First-principles data

| Compound | Symmetry | System | expt. | Method | Remark | Result |
|---|---|---|---|---|---|---|
| AlGaInP3 | No. 186 | - | - | r2SCAN | - | directionally averaged hole effective mass (harmonic mean) 0.327 m_e; arithmetic mean of the Voigt and Reuss shear moduli 44.85 GPa; VRH Young's modulus 113.4 GPa; c11 144.0 GPa; c12 53.13 GPa |
| ordered Ga0.875Al0.125P | No. 156 | - | - | PBE | - | computed direct band gap 1.289 eV |
| Al2As2Ga3N3 | No. 160 | - | - | rev-vdW-DF2 | - | lattice constant a 3.087 Å; cell parameter along the c axis 57.50 Å; ρ 4.776 g/cm^3; mean nearest-neighbour (NN) spacing 2.030 Å |
| ordered CdSe0.25Te0.75 | No. 6 | - | - | HSE06 | - | computed band-gap energy 1.36 eV |
| Zr2HfO6 | I4/mmm | at 6 GPa | - | PBEsol | - | computed band-gap energy 3.48 eV |
| CaCd2Sb2 | No. 164 | - | a = 4.649, c = 7.597 Å (diffraction) | PBE | - | ρ 5.709 g/cm^3; mean nearest-neighbour (NN) spacing 2.985 Å; lattice constant a 4.727 Å; cell parameter along the c axis 7.640 Å; average nearest-neighbor distance at the 7-coordinate Cd site 3.130 Å |
| HfN6TiZr4 | No. 8 | -3.6% biaxial strain in the (100) plane | - | MACE-MPA-0 (machine-learned potential) | - | average volume per atom 11.2 Å3/atom |
| Al2InN6Sc3 | No. 5 | - | - | PET-OMat-S (machine-learned potential) | - | enthalpy of formation -1.25 eV/atom |
| Br6CaCs2Zn | No. 225 | - | - | PBE+D3(BJ) | doubtful: it includes the strain energy of another functional's geometry | enthalpy of formation -1.82 eV/atom |
| SnMgSe2 | R-3m | - | - | PET-OMat-S (machine-learned potential) | without LO-TO splitting | ω_max(Γ) 220 cm⁻¹ |
| Ca2Ni6P5 | No. 139 | +3% uniaxial strain along [001] | - | PBEsol | - | strain averaged over the two transverse directions -0.813 % |
| BaBrI | - | ultrathin sheet | - | PBE+D3(BJ) | - | directionally averaged hole effective mass (harmonic mean) 1.411 m_e |
| O3S3W2 | No. 35 | -0.5% uniaxial strain along [010] | - | PBE+D3(BJ) | - | average volume per atom 22.6 Å3/atom |
| PtSiTi | No. 62 | +2% biaxial strain in the (010) plane | - | PET-MAD-S 1.6 (machine-learned potential) | - | lowest zone-centre optic mode frequency (negative when imaginary) 71.30 cm⁻¹ |
| CN5V5Zr | No. 156 | -1% biaxial strain in the (0001) plane | - | PET-OMat-S (machine-learned potential) | - | E(ε) − E(0) 3.571 meV/atom; mean in-plane stress σ∥ (positive = tensile) -6.229 GPa |
| Cu3Zn3OS5 | P3m1 | - | - | PBE+D3(BJ) | - | computed band-gap energy 0.00 eV |